DFT results

formula	space group	case	theory	remark	bulk modulus K [GPa]	lab value
ordered Ga0.5Al0.5P	P-4m2, No. 115	-	GFN1-xTB (tight binding)	-	70	-
ordered GaP0.75As0.25	Pm, No. 6	-	PET-MAD-S 1.6+D3(BJ) (machine-learned potential)	-	78	-
La2LuInO6	R3	-	MACE-MPA-0 (machine-learned potential)	-	121	-
CoCu	P-6m2, No. 187	-	PET-OMat-S (machine-learned potential)	-	171	-
Sc6BiSb	P-6m2, No. 187	-	SevenNet-l3i5 (machine-learned potential)	-	71	-
zinc blende CoN	-	-	PET-OMat-S (machine-learned potential)	-	240	-
ordered Ta0.8Nb0.2P	P-6m2, No. 187	-	PET-MAD-S 1.6 (machine-learned potential)	-	165	-
Ga5P3As2	R3m	-	PET-MAD-S 1.6 (machine-learned potential)	-	72	-
SiGeO4	Cmmm	-	PBE	-	229	-
tetragonal PdO	P42/mmc	-	PBEsol	-	184	-
bcc Mo	-	-	r²SCAN+rVV10	-	279	bulk modulus = 261.2 GPa
PbS	Fm-3m, No. 225	lattice fixed to that of PbSe	vdW-DF-cx	-	37	unstrained PbS (Fm-3m): bulk modulus = 52.9 GPa
PbSnTe2	R-3m, No. 166	-	PET-OMat-S (machine-learned potential)	-	38	-
Al4Se3S	P3m1	-	PBEsol+D3	-	37	-
WCrO4	Immm, No. 71	-	PET-OMat-S (machine-learned potential)	doubtful: it relaxed to a cell whose proportions differ from the given one's by over 8%	205	-
spinel Hf3N4	-	-	PBE	-	221	Hf3N4 (phase not stated): bulk modulus = 227 GPa
Mn2GaAlGe2	P4mm	-	MACE-MPA-0 (machine-learned potential)	-	100	-
zinc blende GaSb	-	-	PBEsol	-	52	bulk modulus = 56 GPa (zincblende)
YSc3AlN5	Cm, No. 8	-	PET-OMAD-S (machine-learned potential)	-	190	-
AuInSn3	Cc	-	PET-MAD-S 1.6 (machine-learned potential)	-	55	-
3C-SiC	F-43m	-	PBE	-	214	bulk modulus = 220 GPa (β)
full-Heusler NbFe2Al	Fm-3m	-	PBE	-	212	-
BiRuFe2O6	R3	-	SevenNet-l3i5 (machine-learned potential)	-	137	-
ordered Ta0.25Nb0.75S2	P2/m, No. 10	-	SevenNet-l3i5 (machine-learned potential)	-	63	-
Rb2ThF6	P-62m, No. 189	lattice fixed to that of K2ThF6	r2SCAN	-	76	-
ordered Sn0.75Si0.25O2	R-3, No. 148	-	PBE	-	212	-
CaTiO3	Pm-3m, No. 221	lattice fixed to that of SrTiO3	rigid-ion Morse (force field)	-	134	unstrained CaTiO3 (Pnma): bulk modulus = 175 GPa (ultrasonic interferometry)
L12 Fe3Pt	-	-	SevenNet-0 (machine-learned potential)	-	157	-
ReSSe	R3m	-	PBE+D3(BJ)	-	55	-
Ga2AlSbAs2	I-4m2	-	PET-OMAD-S (machine-learned potential)	-	58	-
Nb2TaVO8	Cmm2, No. 35	-	PET-OMat-S (machine-learned potential)	not the ground state	180	-
Cs3Cl2Br	Immm, No. 71	-	WC	-	14	-